DFT results

Within r²SCAN, Ga4 La2 O9 (C2/m, #12) (without spin polarization) is found to have a V/N of 13.2 Å3/atom. Within HSE06 with spin-orbit coupling where it matters, averaged at 300 K, over all directions, Ag2 Ca1 Te2 (P$\bar{3}$m1, #164) is found to have an avg. m$_{h}$* at the HSE06 level of 0.38 m0. Within r²SCAN, LiPd6Zn2 (P42/mnm) is found to have a formation energy of -0.44 eV per atom. In the lab, Cu1 Li2 P1 (P63/mmc) shows a volume of 13.67 Å³/atom (150 K, diffraction). Within r²SCAN, Cu1 Li2 P1 (P6$_{3}$/mmc, #194) is found to have a V/N of 13.4 Å3/atom. Within HSE06, C2 N2 S1 (Cmce, #64) is found to have a calculated E$_{g}$^dir of 5.04 eV. Ca3 Ge2 Ir2 (Pbcm, #57) was studied in r²SCAN, where its formation energy equals -0.77 eV per atom. La1 N3 Sc2 (P$\bar{3}$m1, #164) was studied in HSE06, where its calculated E$_{g}$^dir equals 1.19 eV, its calculated E$_{g}$ (with SOC) equals 0.63 eV, its crystal density equals 5.56 g/cc and its E$_{compound}$ − E$_{competing}$ phases equals 184 meV per atom. Within r²SCAN+rVV10, a neutral vacancy on the tellurium sublattice in Be1 Cd3 Te4 (P$\bar{4}$3m, #215) (μ_Te at the Te-rich limit) is found to have a defect formation enthalpy ΔH$_{f}$ of 2.38 eV. Ba1 Hg2 Mg6 (P4/mmm, #123) was studied in r²SCAN, where its V/N equals 25.9 Å3/atom. Within r²SCAN, Hf4 N3 Si1 (P6$_{3}$/mmc, #194) is found to have a crystal density of 12.35 g/cc, an E$_{compound}$ − E$_{competing}$ phases of 126 meV per atom, a cohesive energy per atom of 7.09 eV per atom and a density of states at the Fermi level of 0.35 per eV per atom. Within the study of a defect (r²SCAN, against HSE06's band edges, with one trapped carrier's self-interaction removed), antisite magnesium on the gallium sublattice in Al1 Ga1 Mg1 O4 (P4$_{1}$22, #91) is found to have a formation energy of the defect with the Fermi level at mid-gap, under growth conditions that favour it of 0.39 eV. Nb7 O32 Si8 V1 (Cm, #8) was studied in r²SCAN, where its bulk elastic modulus equals 218 GPa. The (20-21) surface of HfNi6Si4 (P-6m2) (no spin) was studied in r²SCAN, where its γ$_{surf}$ equals 1.88 J m-2. SrIn2O4 (Fd-3m) was studied in r²SCAN, where its G equals 31 GPa and its Young modulus equals 86 GPa. Pd3 Rh1 (I4/mmm, #139) was studied in r²SCAN, where its maximum atomic magnetic moment μ$_{max}$ equals 1.31 μB, its μ_0M_s equals 0.51 T, its abs(P(E$_{F}$)) equals 44 % and its energy of the lowest non-ferromagnetic order relative to the ferromagnetic state equals 113 meV per magnetic atom. Fe2 Ga1 Ti1 (Fm$\bar{3}$m, #225) was studied in r²SCAN, where its calculated bandgap energy equals 0.00 eV.